1. Li3CrF6 (P-31c): DFT-HSE06 band gap by HSE06 6.07 eV
2. K2B12H12 (Ama2), no spin: DFT-r2SCAN volume 11 Å³ per atom [observed: K2B12H12 (Fm-3): volume = 11.55 Å³/atom (diffraction)]
3. La2MoO6 (C2/c): DFT-r2SCAN formation energy -3.0 eV per atom
4. Tl2TiO3 (P21/m): DFT-PBE volume 21 Å³ per atom
5. La2PI2 (P-3m1): r²SCAN+rVV10 volume 35 Å³ per atom
6. SrAgP (P-62m): DFT-r2SCAN net magnetic moment 0.0 μB per atom
7. ordered Cs0.2Rb0.8Br (I4/mmm): r²SCAN+rVV10 net magnetic moment 0.0 μB per atom
8. Zr3Pd4Bi4 (Cm): DFT-PBE theoretical band gap 0.3 eV
9. RbNaPtSe2 (Cmc21): r²SCAN+rVV10 volume 26 Å³ per atom
10. Ta2NiBe3 (R-3m): a learned potential, which relaxed it where DFT didn't volume, as a learned potential alone relaxes it 11.66 Å³ per atom, formation energy, as a learned potential alone relaxes it -0.235 eV per atom, energy above rivals, as a learned potential alone relaxes it 86 meV per atom
11. K4CrAgAs3 (P21/m): r²SCAN+rVV10 volume 29 Å³ per atom
12. CuO (P42/mmc): DFT-r2SCAN volume 11 Å³ per atom [observed: CuO (C2/c): volume = 10.13 Å³/atom (diffraction)]
13. Ta4PbAs3 (Pmm2): DFT-r2SCAN density 12.82 g/cm³, energy above competing phases 277 meV/atom, cohesive energy 5.64 eV/atom, states at Fermi level 0.58 per eV per atom
14. rhombohedral perovskite LaCrO3: r²SCAN+U net magnetic moment 0.0 μB per atom
15. Li6Cd3As4 (R3m): DFT-r2SCAN theoretical band gap 0.8 eV
16. PdTi2O6 (P-31m): r²SCAN+rVV10 density 4.77 g/cm³, energy above competing phases 189 meV/atom, cohesive energy 5.72 eV/atom
17. NiGa2Se4 (P-3m1): r²SCAN+rVV10 largest atomic moment 1.32 μB, magnetisation 0.00 T, lead of parallel spins over the best other order -61 meV per magnetic atom
18. Fe2RhCl6 (Pnnm): r²SCAN+rVV10 formation energy -1.0 eV per atom
19. pseudocubic C3N4 (P-43m): DFT-r2SCAN volume 6 Å³ per atom
20. Cs2Ba2V3F12 (P-3): r²SCAN+U net magnetic moment 0.0 μB per atom
21. Fe3Ti2Nb2O12 (C2/m): DFT-PBE density 4.95 g/cm³, energy above competing phases 123 meV/atom, cohesive energy 6.21 eV/atom
22. Na3Fe4O8 (C2/m): DFT-r2SCAN formation energy -1.7 eV per atom
23. CaPd2Sb (Fm-3m): DFT-PBE bulk modulus 83 GPa
24. CsAlTiO4 (R-3m): r²SCAN+U formation energy -3.0 eV per atom